First-principles data

| Compound | Space group | Theory | Result | lab value |
|---|---|---|---|---|
| KTcH2F8 | P-1 | DFT-HSE06 | calculated least direct gap 2.40 eV | - |
| In2Sn3S7 | P21/m | DFT-HSE06 | calculated least direct gap 1.02 eV; calculated band gap with spin-orbit coupling 1.02 eV; calculated least direct gap with spin-orbit coupling 1.02 eV | - |
| SeF | P1 | DFT-HSE06 | calculated least direct gap 2.44 eV; calculated band gap with spin-orbit coupling 2.22 eV | - |
| AgRuH2Cl8 | #2 | DFT-HSE06 | calculated least direct gap 0.91 eV | - |
| K4OBrCl | #63 | DFT-HSE06 | calculated least direct gap 2.20 eV; calculated band gap with spin-orbit coupling 2.20 eV | - |
| Ag3Br2F | #36 | DFT-r2SCAN | calculated least direct gap 1.18 eV | - |
| LiCa2NpN4 | I4/mmm | DFT-HSE06 | calculated least direct gap 1.21 eV; calculated band gap with spin-orbit coupling 0.57 eV; calculated least direct gap with spin-orbit coupling 0.57 eV | - |
| K6Cu2O5 | #12 | DFT-r2SCAN | calculated least direct gap 0.85 eV | - |
| CsAg2BiCl6 | #146 | DFT-HSE06 | calculated least direct gap 3.86 eV; calculated band gap with spin-orbit coupling 2.87 eV; calculated least direct gap with spin-orbit coupling 2.89 eV | - |
| CsPbVI6 | #1 | DFT-HSE06 | calculated least direct gap 1.81 eV; calculated band gap with spin-orbit coupling 1.53 eV | - |
| MgZrSe3 | #11 | DFT-HSE06 | calculated least direct gap 1.18 eV; calculated band gap with spin-orbit coupling 1.09 eV | - |
| Cs4SnBr6 | #167 | DFT-HSE06 | calculated least direct gap 4.11 eV; calculated band gap with spin-orbit coupling 3.99 eV; calculated least direct gap with spin-orbit coupling 3.99 eV | - |
| LiTl3Te2S6 | C2/m | DFT-r2SCAN | calculated least direct gap 0.64 eV; calculated band gap with spin-orbit coupling 0.29 eV | - |
| TaSbO4 | #52 | GW (G0W0 from r2SCAN) | calculated least direct gap 4.74 eV; quasiparticle weight at valence top 0.77; quasiparticle weight at conduction bottom 0.81; calculated band gap with spin-orbit coupling 4.59 eV; calculated least direct gap with spin-orbit coupling 4.67 eV | TaSbO4 (Pna21): band gap 3.7 eV (powder, diffuse reflectance) |
| Ca2SiO4 | #11 | DFT-HSE06 | calculated least direct gap 5.99 eV; calculated band gap with spin-orbit coupling 5.99 eV | - |
| RbAg3Ca4F12 | #204 | DFT-HSE06 | calculated least direct gap 4.45 eV; calculated band gap with spin-orbit coupling 4.34 eV | - |